Calculated properties

GGA-PBEsol run on monoclinic AlAs4Ga2In (Cm, monoclinic) finished: volumetric mass density = 5.010 g/cm3, mean nearest-neighbor separation = 2.474 Å, a-axis lattice constant = 15.15 Å, b = 4.068 Å, c = 7.058 Å, angle β between the conventional lattice vectors a and c = 117.7 degrees
r²SCAN run on tetragonal SiTi3 (P42/n, tetragonal) finished: volumetric mass density = 4.391 g/cm3, mean nearest-neighbor separation = 2.565 Å, a-axis lattice constant = 10.13 Å, c = 5.065 Å, mean first-shell distance at the Ti site = 2.915 Å [expt.: a = 10.206, c = 5.069 Å (Ti3P type)]
r²SCAN run on NbMoCSi (P3m1), P3m1 order with 57% unlike pairs finished: volumetric mass density = 7.197 g/cm3, mean nearest-neighbor separation = 2.295 Å, a-axis lattice constant = 6.000 Å, c = 6.777 Å
GGA-PBEsol run on GeSnO4 (P-6m2) finished: volumetric mass density = 2.843 g/cm3, mean nearest-neighbor separation = 1.781 Å, a-axis lattice constant = 5.953 Å, c = 9.718 Å, average Sn-site bond length (4 nearest neighbors) = 1.905 Å
r²SCAN run on monoclinic Al2O8PTa (P2, monoclinic) finished: volumetric mass density = 6.053 g/cm3, mean nearest-neighbor separation = 1.774 Å, a-axis lattice constant = 4.357 Å, b = 5.264 Å, c = 4.710 Å, angle β between the conventional lattice vectors a and c = 90.26 degrees
GGA-PBEsol run on Cd3ZnS4 (P-43m) finished: volumetric mass density = 4.729 g/cm3, mean nearest-neighbor separation = 2.409 Å, a-axis lattice constant = 5.712 Å, average S-site bond length (4 nearest neighbors) = 2.476 Å
GGA-PBEsol run on tetragonal NbO6Pb2Ti (P4/mmm, tetragonal) finished: volumetric mass density = 8.556 g/cm3, mean nearest-neighbor separation = 2.131 Å, a-axis lattice constant = 3.984 Å, c = 7.962 Å, average Nb-site bond length (6 nearest neighbors) = 1.997 Å
GGA-PBE run on orthorhombic CGeSn2 (Pmm2, orthorhombic) finished: volumetric mass density = 5.903 g/cm3, mean nearest-neighbor separation = 2.258 Å, a-axis lattice constant = 3.246 Å, b = 4.313 Å, c = 6.472 Å, mean first-shell distance at the Sn site = 2.751 Å
GGA-PBEsol run on monoclinic Ag5Ba2LaO6 (C2/m, monoclinic) finished: volumetric mass density = 7.469 g/cm3, mean nearest-neighbor separation = 2.296 Å, a-axis lattice constant = 12.66 Å, b = 3.655 Å, c = 10.39 Å, angle β between the conventional lattice vectors a and c = 104.1 degrees
GGA-PBE run on Nb (Im-3m) finished: volumetric mass density = 8.537 g/cm3, mean nearest-neighbor separation = 2.863 Å, a-axis lattice constant = 3.306 Å, average Nb-site bond length (8 nearest neighbors) = 2.863 Å [expt.: density 8.57 g/cm³ (cubic, 298 K), a = 3.294 Å]
GGA-PBEsol run on orthorhombic CoMn2Ni (Pmmm, orthorhombic) (remark: not the ground state) finished: volumetric mass density = 9.193 g/cm3, mean nearest-neighbor separation = 2.392 Å, a-axis lattice constant = 2.420 Å, b = 3.507 Å, c = 4.842 Å, average Mn-site bond length (12 nearest neighbors) = 2.440 Å
GGA-PBEsol run on WF3 (R-3c) finished: volumetric mass density = 6.348 g/cm3, mean nearest-neighbor separation = 2.018 Å, a-axis lattice constant = 5.358 Å, c = 15.21 Å, average W-site bond length (6 nearest neighbors) = 2.018 Å
GGA-PBE run on half-Heusler AuLuSn finished: volumetric mass density = 11.10 g/cm3, mean nearest-neighbor separation = 2.878 Å, a-axis lattice constant = 6.646 Å, average Lu-site bond length (4 nearest neighbors) = 2.878 Å [expt.: a = 6.565 Å (X-ray diffraction)]
GGA-PBEsol run on rhombohedral PtW (R-3m, rhombohedral) finished: volumetric mass density = 20.68 g/cm3, mean nearest-neighbor separation = 2.773 Å, a-axis lattice constant = 2.773 Å, c = 13.71 Å, average Pt-site bond length (12 nearest neighbors) = 2.781 Å
GGA-PBEsol run on WZ gallium arsenide (remark: doubtful) finished: volumetric mass density = 5.293 g/cm3 [expt.: GaAs (F-43m): density 5.32 g/cm³ (semi-insulating)]
GGA-PBEsol run on NbTa2 (P-3m1) finished: volumetric mass density = 13.86 g/cm3, mean nearest-neighbor separation = 2.906 Å, a-axis lattice constant = 2.906 Å, c = 7.447 Å, average Ta-site bond length (12 nearest neighbors) = 2.950 Å